Calculated properties

cubic ZnBe₃Se₄ [P4̄3m] | HSE06 hybrid DFT | calculated band gap: 3.56 eV
GeSb12O20 [I23] | HSE06 hybrid DFT | calculated band gap: 3.32 eV
tetragonal NbSiAs [P4/nmm] | r2SCAN meta-GGA | calculated band gap: 0.00 eV [experiment: band gap = 0 eV (a metal, no gap)]
monoclinic Mg₃Nb₂O₈ [C2/m] | HSE06 hybrid DFT | calculated band gap: 5.93 eV
BeAl2SiN4 [I-42m] | DD-RSH-CAM | calculated band gap: 5.67 eV
orthorhombic Cs₂Zn₃F₈ [Cmmm] | r2SCAN meta-GGA | calculated band gap: 4.38 eV
cubic Mg₂Sn₃O₈ [P4₃32] | HSE06 hybrid DFT | calculated band gap: 4.22 eV
monoclinic Ta₂O₂(Se₂O₅)(SeO₃)₂ [Pc] | r2SCAN meta-GGA | calculated band gap: 3.17 eV
monoclinic Sc₅GeTe₄ [C2/m] | r²SCAN+rVV10 | calculated band gap: 0.00 eV
chalcopyrite CuGaTe2 [I-42d] | DD-RSH-CAM with spin-orbit coupling | calculated band gap: 1.40 eV [experiment: band gap = 1.23 eV (chalcopyrite)]
monoclinic Sc₅O [C2/c] | r2SCAN meta-GGA | calculated band gap: 0.00 eV
tetragonal Ti₂PtGa [P4/mmm] | r2SCAN meta-GGA | calculated band gap: 0.00 eV
Mg2HgCdTe4 [I-42m] | HSE06 hybrid DFT | calculated band gap: 1.85 eV
trigonal SbTe₂ [P3̄m1] | r²SCAN+D4 | calculated band gap: 0.00 eV
NaPdF3 [P-1] | HSE06 hybrid DFT | calculated band gap: 2.62 eV
tetragonal Ba₂InO₃F [P4/nmm] | HSE06 hybrid DFT | calculated band gap: 3.63 eV [experiment: band gap = 4.28 eV (powder, diffuse reflectance)]
HfTeSe4 [P2/m] | HSE06+D3 | calculated band gap: 1.04 eV
monoclinic SO₃ (sulfur trioxide) [P2₁/c] | DD-r²SCANH | calculated band gap: 10.23 eV
monoclinic FeTaO₄ (iron(III) tantalate) [P2/c] | HSE06 hybrid DFT | calculated band gap: 3.66 eV
triclinic CdGe₂O₅ [P1̄] | HSE06 hybrid DFT | calculated band gap: 3.60 eV
tetragonal Ta₃Ga₂ [P4/mbm] | r2SCAN meta-GGA | calculated band gap: 0.00 eV
orthorhombic ScAl₃N₄ [Amm2] | DD-RSH-CAM | calculated band gap: 4.92 eV
tetragonal In₃GaTe₄ [I4̄2m] | r2SCAN meta-GGA | calculated band gap: 0.16 eV
Ba4TiSn3Si12O36 [P312] | HSE06 hybrid DFT | calculated band gap: 5.30 eV